Q: What does DFT-PBEsol give for ZnPb3S3Se in No. 160 (remark: without LO-TO splitting)?
A: The highest optical phonon frequency at Γ is 243 1/cm.

Q: What does DFT-PBEsol give for BaSr2Zr3O9 in No. 123 (remark: without LO-TO splitting)?
A: The highest optical phonon frequency at Γ is 784 1/cm.

Task: estimate the DFT-PBEsol result for RbC2O2 in No. 12 (remark: without LO-TO splitting).
Answer: highest optical phonon frequency at Γ 1790 1/cm

Experimentally, In0.5Ga0.5P (alloy, F-43m) has a highest zone-centre phonon of 372 cm⁻¹ (infrared transmission).
Q: What does DFT-PBEsol give for ordered In0.5Ga0.5P in No. 160 (remark: without LO-TO splitting)?
A: The highest optical phonon frequency at Γ is 365 1/cm.